First-principles data

triclinic Bi<sub>5</sub>SbWO<sub>12</sub> (P1), +3% biaxial strain in the (010) plane by GGA-PBEsol (remark: without LO-TO splitting) -> highest-frequency Γ mode without LO–TO splitting 804 cm^-1
MgCu2SiS2Se2 (Fmm2) by r²SCAN (remark: without LO-TO splitting) -> highest-frequency Γ mode without LO–TO splitting 468 cm^-1
rhombohedral GeBi<sub>2</sub>Te<sub>4</sub> (R-3m) by DFT-LDA (remark: without LO-TO splitting) -> highest-frequency Γ mode without LO–TO splitting 153 cm^-1 [measured: highest zone-centre phonon = 152 cm⁻¹ (single crystal, 300 K, Raman scattering)]
tetragonal SnLaNaO<sub>4</sub> (P4/nmm) by GGA-PBEsol (remark: without LO-TO splitting) -> highest-frequency Γ mode without LO–TO splitting 720 cm^-1
rhombohedral AuGeAs (R3m), on the lattice of AuSiAs by r²SCAN (remark: without LO-TO splitting) -> highest-frequency Γ mode without LO–TO splitting 349 cm^-1
Ag2ZnSnS4 (I-42m), +0.5% biaxial strain in the (001) plane by PET-OMAD-S (machine-learned potential) (remark: without LO-TO splitting) -> highest-frequency Γ mode without LO–TO splitting 327 cm^-1
triclinic AgTiF<sub>6</sub> (P-1), +1.5% biaxial strain in the (001) plane, other dimensions held by MACE-MPA-0 (machine-learned potential) (remark: without LO-TO splitting) -> highest-frequency Γ mode without LO–TO splitting 603 cm^-1
Ni2B (I4/mcm), +1% biaxial strain in the (001) plane by HSE03 (remark: without LO-TO splitting) -> highest-frequency Γ mode without LO–TO splitting 442 cm^-1
monoclinic ordered Sn<sub>0.5</sub>Ge<sub>0.5</sub>Se<sub>2</sub> (C2/m), +1.5% biaxial strain in the (100) plane, other dimensions held by rVV10 (remark: without LO-TO splitting) -> highest-frequency Γ mode without LO–TO splitting 224 cm^-1
trigonal NiCo<sub>4</sub>Fe (P3m1) by r²SCAN (remark: without LO-TO splitting) -> highest-frequency Γ mode without LO–TO splitting 305 cm^-1
cubic RuSr<sub>2</sub>H<sub>6</sub> (Fm-3m), +2% biaxial strain in the (001) plane by r²SCAN (remark: without LO-TO splitting) -> highest-frequency Γ mode without LO–TO splitting 1776 cm^-1
BaCu2HfTe4 (I222) by GGA-PBEsol (remark: without LO-TO splitting) -> highest-frequency Γ mode without LO–TO splitting 240 cm^-1
infinite-layer CuCaO<sub>2</sub>, -1% uniaxial strain along [100] by HSE (remark: without LO-TO splitting) -> highest-frequency Γ mode without LO–TO splitting 629 cm^-1 [measured: CuCaO2 (infinite-layer, P4/mmm): highest zone-centre phonon = 573 cm⁻¹ (film, 300 K, infrared reflectivity)]
tetragonal ordered Hf<sub>0.5</sub>Zr<sub>0.5</sub>SiO<sub>4</sub> (I-4), -1.2% biaxial strain in the (001) plane by GGA-PBEsol (remark: without LO-TO splitting) -> highest-frequency Γ mode without LO–TO splitting 897 cm^-1 [measured: unstrained Hf0.5Zr0.5SiO4 (alloy, I41/amd): highest zone-centre phonon = 1014 cm⁻¹ (Raman spectroscopy)]
monoclinic SnPb<sub>2</sub>MgSe<sub>4</sub> (C2/m), at 3 GPa by MACE-MPA-0 (machine-learned potential) (remark: without LO-TO splitting) -> highest-frequency Γ mode without LO–TO splitting 201 cm^-1
Mg2Cd5S7 (R3m) by r²SCAN (remark: without LO-TO splitting) -> highest-frequency Γ mode without LO–TO splitting 391 cm^-1
tetragonal IrPtSi (P4/nmm) by GGA-PBEsol (remark: without LO-TO splitting) -> highest-frequency Γ mode without LO–TO splitting 487 cm^-1
orthorhombic TaGa<sub>2</sub>AsO<sub>8</sub> (Cmmm), -2.4% biaxial strain in the (010) plane by GGA-PBEsol (remark: without LO-TO splitting) -> highest-frequency Γ mode without LO–TO splitting 942 cm^-1
tetragonal Cu<sub>8</sub>Ir (I4/mmm), -0.75% uniaxial strain along [110] by r²SCAN (remark: without LO-TO splitting) -> highest-frequency Γ mode without LO–TO splitting 244 cm^-1
Sn3Ge2Si (I-4m2) by GGA-PBEsol (remark: without LO-TO splitting) -> highest-frequency Γ mode without LO–TO splitting 330 cm^-1
tetragonal CoLuSi (P4/nmm) by GGA-PBEsol (remark: without LO-TO splitting) -> highest-frequency Γ mode without LO–TO splitting 376 cm^-1
Be2Zn3SSe4 (R3m), at 6 GPa by r²SCAN (remark: without LO-TO splitting) -> highest-frequency Γ mode without LO–TO splitting 589 cm^-1
tetragonal CoNiTa<sub>4</sub> (I422) by GGA-PBEsol (remark: without LO-TO splitting) -> highest-frequency Γ mode without LO–TO splitting 339 cm^-1
Ti2AlCu (P4/mmm) by r²SCAN (remark: doubtful: a missing or small moment may come from starting with too little spin, or none; without LO-TO splitting) -> highest-frequency Γ mode without LO–TO splitting 368 cm^-1